First-principles data

Al$_2$CO [P$\bar{6}$m2], at 3 GPa; GW (G0W0@PBE); calculated band gap E$_g$ 3.38 eV
GeBi3SbTe7 [P3m1], -0.75% biaxial strain in the (0001) plane; rVV10; (0001) out-of-plane strain 0.804 %
Pb$_3$C$_2$Ge [P3m1]; PBE; average DOS within approximately ±0.2 eV of the Fermi level 0.218 states/eV per atom
Rb$_2$SrPbBr$_6$ [P2$_1$/c], -3.6% uniaxial strain along [100], other dimensions held; PET-OMat-S (machine-learned potential); energy difference ΔE with respect to the unstrained lattice 4.675 meV per atom; axial stress under uniaxial loading (tensile positive) -1.055 GPa
CaY$_2$FeO$_6$ [R$\bar{3}$]; PBEsol; density 5.064 g/cc; average nearest-neighbor distance ⟨d$_{NN}$⟩ 1.993 Å; lattice constant a 5.671 Å; cell parameter along the c axis 13.06 Å; ⟨d⟩ from the Y site to its 6 NNs 2.305 Å
rock-salt YN [Fm-3m]; r2SCAN; calculated minimum vertical band gap 0.940 eV; vs expt.: smallest direct gap = 1.45 eV (powder, optical absorption edge)
zinc-blende CdS [F$\bar{4}$3m]; PBE+D3(BJ); volume per atom 25.6 Å^3/atom; vs expt.: volume = 24.81 Å³/atom (diffraction)
CoCuAl [Imma], at 12 GPa; PBEsol; magnetic moment 0.28 μB/atom
CuGaTi$_2$O$_6$ [R3]; PBE (remark: doubtful); harmonic mean of the directional hole effective masses 5.385 m₀
Ba$_2$ZrPbO$_6$ [I4/m]; HSE06; calculated minimum vertical band gap 3.720 eV
chalcopyrite ZnSiAs$_2$ [I$\bar{4}$2d], -3% biaxial strain in the (001) plane; PET-OMat-S (machine-learned potential); volume per atom 21.5 Å^3/atom
ZnSe [P6$_2$22]; PET-OMAD-S (machine-learned potential) (remark: without LO-TO splitting); highest optical phonon frequency at Γ 236 cm⁻¹; vs expt.: ZnSe (zinc blende, F-43m): highest zone-centre phonon = 205 cm⁻¹ (powder, 300 K, Raman scattering)